Simulation summary

Co2Ni5 (space group Immm), -1% uniaxial strain along [100] | PET-OMat-S (machine-learned potential) | atomic volume: 10.7 A^3/atom
LiPSe2 (space group Cc), +0.8% biaxial strain in the (100) plane | PBE | electron effective mass m*: 0.41 m₀
PbSi5C6 (space group P3m1) | PET-MAD-S 1.6 (machine-learned potential) | frequency of the lowest Γ-point optical mode (negative values denote imaginary frequencies): 70.60 cm^-1
AlBNAs (space group P-6m2), +1% biaxial strain in the (0001) plane | PBE+D3 | atomic volume: 16.0 A^3/atom
W5Ge3 (space group I4/mcm) | r2SCAN (remark: doubtful: it includes the strain energy of another functional's geometry) | ΔE_f: 0.21 eV/atom
MnCr2O4 (space group I41md), +1.5% biaxial strain in the (100) plane | PBEsol | atomic volume: 10.5 A^3/atom; vs expt.: unstrained MnCr2O4 (Fd-3m): volume = 10.72 Å³/atom (diffraction)
Si2GeN4 (space group P21/m), -2.4% biaxial strain in the (100) plane | PET-OMat-S (machine-learned potential) | strain energy per atom: 17.83 meV atom⁻¹ | mean in-plane stress σ_∥ (positive = tensile): -10.85 GPa
PbSi2CGe2 (space group P3m1) | r2SCAN+rVV10 | DOS near E_F (about ±0.2 eV): 0.281 states/eV per atom
MnNiAs2 (space group P-3m1), -1.2% biaxial strain in the (0001) plane | PBE (remark: not the ground state) | net magnetic moment μ: 0.56 μB/atom
VCrS4 (space group P-6m2) | rVV10 | D_calc: 3.708 g/cc | mean nearest-neighbour distance: 2.346 angstrom | a-axis length: 3.145 angstrom | unit-cell parameter c: 12.08 angstrom | average V-site bond length (6 nearest neighbors): 2.362 angstrom
VReO4 (space group Cmcm) | PBE+U | a-axis length: 5.710 angstrom | b lattice parameter: 13.71 angstrom | unit-cell parameter c: 6.681 angstrom
Ga4AlAs5 (space group I-4), -1.6% biaxial strain in the (001) plane | GFN1-xTB (tight binding) | strain energy per atom: 3.214 meV atom⁻¹ | mean in-plane stress σ_∥ (positive = tensile): -1.422 GPa
Sc2InGaO6 (space group R3), -2.25% biaxial strain in the (0001) plane | PBE | electron effective mass m*: 0.53 m₀
FePtNi2 (space group Pmma) | PBEsol | longest center-to-vertex distance in the Fe coordination polyhedron: 2.768 angstrom
rocksalt germanium monoselenide (space group Fm-3m) | rev-vdW-DF2 | a-axis length: 5.639 angstrom | D_calc: 5.616 g/cc | mean nearest-neighbour distance: 2.819 angstrom | min. NN distance for Ge: 2.819 angstrom; vs expt.: a = 5.73 Å (high-temperature cubic B1); GeSe (orthorhombic, Pnma): density = 5.56 g/cm³
NaW3O9 (space group P6/mmm) | LDA | DOS near E_F (about ±0.4 eV): 0.145 states/eV per atom
Cs4RbF5 (space group C2/m) | SevenNet-l3i5 (machine-learned potential) | ΔE_f: -2.68 eV/atom
In2CuSn (space group C2/m) | PBEsol | shortest Cu nearest-neighbour distance: 2.677 angstrom | longest center-to-vertex distance in the Cu coordination polyhedron: 2.703 angstrom
MgZnSe2 (space group Cm), +1.2% uniaxial strain along [001] | LDA | electron effective mass m*: 0.13 m₀
Pt3S2Se4 (space group P3m1), +1% biaxial strain in the (0001) plane | r2SCAN+D3(BJ)-ATM (remark: doubtful: it relaxed to a cell whose proportions differ from the given one's by over 8%) | strain energy per atom: 2.304 meV atom⁻¹ | mean in-plane stress σ_∥ (positive = tensile): 1.770 GPa
GaAlBi2 (space group P3m1) | WC | compression modulus: 43 GPa
CdAl2CGe (space group P3m1) | PBE | atomic volume: 18.8 A^3/atom
NaBCl4 (space group Cmcm) | HSE06@PBE | calculated lowest direct band-gap energy E_dir: 7.284 eV
AuCu5Sn6 (space group P-3m1), +3% biaxial strain in the (10-10) plane | PBEsol | DOS near E_F (about ±0.4 eV): 0.345 states/eV per atom | strain energy per atom: 12.69 meV atom⁻¹ | mean in-plane stress σ_∥ (positive = tensile): 3.725 GPa